Computed values

## Ba2OHI, slab cut parallel to the (100) plane, ≈12-Å-thick layer with the outermost Ba substituted by Ca, indices in the ordered crystal's lattice basis
r²SCAN results
VBM depth below vacuum: 5.5 eV

## cubic AgPd2Te4 [Fd-3m, no. 227]
HSE06 results
DOS within ~0.4 eV of E_F: 0.457 states/eV per atom

## hexagonal Al6FeSi2 [P-62m, no. 189]
HSE06 results
DOS within ~0.4 eV of E_F: 0.253 states/eV per atom

## monoclinic ordered PdSe0.5S1.5 [Pc, no. 7], freestanding sheet, 2L
HSE06 results
conduction band minimum below the vacuum level: 4.4 eV

## ScHf2Si2 [P4/mbm], (100) surface, 7.0 Å film
HSE03+SOC results
vacuum work function: 3.6 eV

## SrNb5O8 [P4/m]
r²SCAN results
unit-cell edge length a: 6.565 Å
unit-cell edge length c: 4.105 Å

## tetragonal InAu2Ni [P4/mmm, no. 123], substitutional Cu impurity at the Au site, site fraction 1/16
GGA-PBEsol results
substitution energy: 0.1 eV

## tetragonal RhSc4Mg3 [P4/mmm, no. 123]
PET-OMat-S (machine-learned potential) results
K_0: 56 GPa

## trigonal mercuric oxide [P3_221, no. 154], substitutional Ir impurity at the Hg site, 8.33% Ir doping
LDA results
net spin magnetisation per cell: 1.097 μB
maximum spin magnetic moment on a single atom: 0.737 μB

## rhombohedral MnIn3Mg2S8 [R-3m, no. 166], substitutional Ca impurity at the Mg site, site fraction 1/4
HSE06 results
DOS within ~0.4 eV of E_F: 0.029 states/eV per atom
spin polarization near E_F: 99.32 %
net spin magnetisation per cell: 8 μB
maximum spin magnetic moment on a single atom: 4.584 μB

## tetragonal ordered Hf0.4Zr0.6N [I4/mmm, no. 139], neutral vacant Zr site (site 1 of 2), 50-atom supercell, elemental reference states
HSE06 results
remark: doubtful: it includes the strain energy of another functional's geometry
formation enthalpy: 2.3 eV

## TiPtPd [Pnma], neutral Ti-on-Pd antisite, 24-atom cell
HISS results
DOS within ~0.4 eV of E_F: 0.401 states/eV per atom

## BaWN3 [P1], neutral Ba vacancy (site 1 of 2), 30-atom cell
r²SCAN results
avg. 1NN radial relaxation around the defect (+ outward, − inward): 0.102 Å
displacement d_max of the most displaced host atom: 0.232 Å

## tetragonal AuVNb2 [P4/mmm, no. 123], (110)-oriented surface, 11.4 Å thick layer
HSE06 results
vacuum work function: 4.4 eV

## HfTiO4 [P2/c]
r²SCAN results
remark: doubtful: the cells may differ in a second way, such as a distortion that only some of them made, so their differences needn't come from the stated change
E_f: -3.6 eV atom⁻¹
observed: HfTiO4 (orthorhombic alpha-PbO2 type, disordered, Pbcn): formation enthalpy = -2034 kJ/mol, or -3.513 eV/atom (powder, 298 K, oxide-melt solution calorimetry with tabulated oxide enthalpies)

## rhombohedral ordered In0.25Ga0.75P0.5As0.5 [R3m, no. 160], substitutional Sn impurity at the As site (site 1 of 4), site fraction 1/12
HSE06 results
computed widest DOS gap near the Fermi level E_F: 0.690 eV
computed energy gap between occupied and unoccupied states: 0.000 eV

## monoclinic Sc5S7 [C2/m, no. 12], neutral vacant S site (site 2 of 4), supercell of 36 atoms
r²SCAN+D3(BJ) results
DOS within ~0.4 eV of E_F: 0.295 states/eV per atom

## rocksaline MoMgN2, substitutional La impurity at the Mo site, site fraction 1/8
PBEsol+U results
maximum spin magnetic moment on a single atom: 0.594 μB

## VNbO4 [Cmm2], (100) surface, 6.6 Å film
r²SCAN+SOC results
remark: doubtful: it includes the strain energy of another functional's geometry
E_surf: 0.7 J m-2

## Ba2TiSe4, (100) film, about 7 Å thick (on the ordered crystal's own axes)
HSE06 results
computed minimum vertical band gap: 0.673 eV

## hexagonal RuSc6Ge2 [P-62m, no. 189]
r²SCAN results
cell volume per atom: 20 Å³/atom

## tetragonal NiPdPtFe [I-4m2, no. 119]
EAM (force field) results
cell volume per atom: 13 Å³/atom

## trigonal Nb2Ta4C3 [P31m, no. 157], neutral Nb self-interstitial, 27-atom supercell, elemental reference states
HSE06 results
remark: doubtful: it includes the strain energy of another functional's geometry
formation enthalpy: 8.1 eV

## hexagonal ordered Hf2CSi0.5Ge0.5 [P-6m2, no. 187], (11-20)-oriented surface, 8.1 Å thick layer
r²SCAN+D3(BJ) results
vacuum work function: 3.4 eV

## tetragonal Mo4Ta [I4/mmm, no. 139], substitutional Mn impurity at the Mo site (8-fold site), site fraction 1/20
HSE06 results
remark: doubtful: it includes the strain energy of another functional's geometry
substitution energy: 1.2 eV

## Ruddlesden–Popper Sr3Ti2O7 [I4/mmm], Bi substituting for Ti, 1 in 8
AM05 results
remark: doubtful
net spin magnetisation per cell: 0.004 μB
maximum spin magnetic moment on a single atom: 0.001 μB

## monoclinic CoRaN3 [C2/m, no. 12]
PET-MAD-S 1.6 (machine-learned potential) results
K_0: 51 GPa

## rhombohedral Al3CrMg2S8 [R-3m, no. 166]
PBEsol+DMFT results
maximum PM-phase persistent d-shell moment: 3.164 μB
largest instantaneous d-electron local moment: 3.358 μB

## Cr4AuGaC2 [P-6m2]
PBEsol+DMFT results
maximum PM-phase persistent d-shell moment: 0.573 μB
largest instantaneous d-electron local moment: 2.028 μB

## LaNiCuAl2 [P4/nmm]
HSE06 results
remark: doubtful: it includes the strain energy of another functional's geometry
E_f: -0.5 eV atom⁻¹

## Mo, (001) film, about 8 Å thick, with Fe for the outermost Mo
GGA-PBEsol results
avg. NN distance r_NN: 2.446 Å
out-of-plane distance between the outermost atoms: 7.082 Å
minimum distance d_min from a substitution site to any atom in the rest of the slab: 2.237 Å

## triclinic Sn4Ag3 [P-1, no. 2], substitutional Au impurity at the Ag site (10-fold site), site fraction 1/15
r²SCAN results
unit-cell edge length a: 4.438 Å
unit-cell parameter b: 5.857 Å
unit-cell edge length c: 6.980 Å
average of the 10 shortest interatomic distances from the doping site: 2.959 Å
ΔV_atom/V_atom: -0.044 %